DFT results

[r2SCAN-L] BaSr2S3 (P-3m1): formation energy = -2.37 eV per atom
[r2SCAN] bcc tantalum, -1.5% biaxial strain in the (111) plane, other dimensions held: density of states within about 0.2 eV of the Fermi level = 1.245 states/eV per atom, mean Fermi velocity = 6.317 10⁵ m/s, Drude plasma energy (mean over directions) = 9.141 eV, Drude plasma energy (in the basal plane) = 9.147 eV, Drude plasma energy (along c) = 9.130 eV, resistivity times mean free path, ρλ (mean over directions) = 4.207 10⁻¹⁶ Ω m²; vs expt.: unstrained Ta (Im-3m): plasma energy 7.2 eV (295 K, Drude fit)
[vdW-DF3-opt2] tetragonal PtPd2Mg (P4/mmm, tetragonal): formation energy = -0.51 eV per atom
[r2SCAN] AlTe (Fm-3m), -0.75% uniaxial strain along [001]: density of states within about 0.2 eV of the Fermi level = 0.432 states/eV per atom, mean Fermi velocity = 9.913 10⁵ m/s, energy relative to the unstrained cell = 0.356 meV/atom, uniaxial stress, positive in tension = -0.724 GPa
[MACE-MPA-0 (machine-learned potential)] IrGa (P63/mmc): volume = 16.3 Å³ per atom; vs expt.: IrGa (Pm-3m): volume 13.55 Å³/atom (diffraction)
[r2SCAN] monoclinic Ca4Cu3AuGa2 (Cm, monoclinic), +2% biaxial strain in the (001) plane, other dimensions held: mean distance to the nearest neighbour = 2.762 Å, shortest distance from Au to its first shell of neighbours = 2.669 Å, longest distance from Au to its first shell of neighbours = 3.176 Å
[MACE-MPA-0 (machine-learned potential)] rhombohedral In3B2NAs4 (R3m, rhombohedral): volume = 20.2 Å³ per atom
[r2SCAN] PbZnHg2S4 (I-42m): hole mass (harmonic mean over directions) = 0.715 m_e, highest zone-centre vibration of the computed cell = 297.9 cm⁻¹, energy of mixing from PbHg3S4 and PbZn3S4 in the I-42m structure = -12.73 meV/atom
[r2SCAN] tetragonal RuRh2Al3 (P4/mmm, tetragonal), on the lattice of RuCo2Al3: resistivity times mean free path, ρλ (along c) = 18.51 10⁻¹⁶ Ω m²
[LMBJ] hexagonal KCuS (P6_3/mmc, hexagonal): hole mass (harmonic mean over directions) = 0.544 m_e
[MACE-MPA-0 (machine-learned potential)] orthorhombic NaAgO (Cmme, orthorhombic): lowest optical phonon at the zone centre (negative if imaginary) = 70.39 cm⁻¹
[SCAN+rVV10] triclinic Mg2Zn4Se4STe (P1, triclinic): calculated band gap = 2.17 eV
[r2SCAN] rhombohedral ordered KCl0.5Br0.5 (R-3m, rhombohedral): volume = 33.5 Å³ per atom
[TASK] orthorhombic InB4Sb5 (Imm2, orthorhombic): density of states within about 0.2 eV of the Fermi level = 0.044 states/eV per atom
[HSE06] hexagonal NbCuAg (P6_3/mmc, hexagonal): longitudinal speed of sound in a polycrystal = 5.159 km/s, transverse speed of sound in a polycrystal = 2.787 km/s, elastic Debye temperature = 372.5 K
[LDA+U] monoclinic Mg2ZnCdSe4 (Cm, monoclinic), +1% biaxial strain in the (010) plane: calculated band gap = 1.33 eV
[r2SCAN+rVV10] tetragonal Pb3ZrTi2O9 (P4mm, tetragonal) (remark: doubtful: it relaxed to a cell whose proportions differ from the given one's by over 8%): electron effective mass = 0.88 electron masses
[HSE06+D3(BJ)] triclinic PN2F5 (P1, triclinic): calculated band gap = 10.36 eV
[PBEsol] HgGaAlTeSe3 (P1) (remark: doubtful): static dielectric constant = 12.9
[r2SCAN] hexagonal TiSiC2 (P6_3mc, hexagonal), -1.5% biaxial strain in the (10-10) plane: volume = 11.5 Å³ per atom
[PBEsol] monoclinic YScAg4 (C2/m, monoclinic), +0.5% biaxial strain in the (010) plane: density of states within about 0.2 eV of the Fermi level = 0.408 states/eV per atom, energy relative to the unstrained cell = 0.291 meV/atom, mean in-plane stress, positive in tension = 0.538 GPa
[r2SCAN0] tetragonal BeZnGeTe4 (I-4, tetragonal): volume = 28.4 Å³ per atom
[HSE06] chalcopyrite CuBSe2 (I-42d, tetragonal), -4.5% uniaxial strain along [001], other dimensions held: calculated smallest direct gap = 2.074 eV, energy relative to the unstrained cell = 15.21 meV/atom, uniaxial stress, positive in tension = -6.371 GPa
[HSE06] cubic Nb3CrC4 (Pm-3m, cubic), +1% biaxial strain in the (001) plane: volume = 10.9 Å³ per atom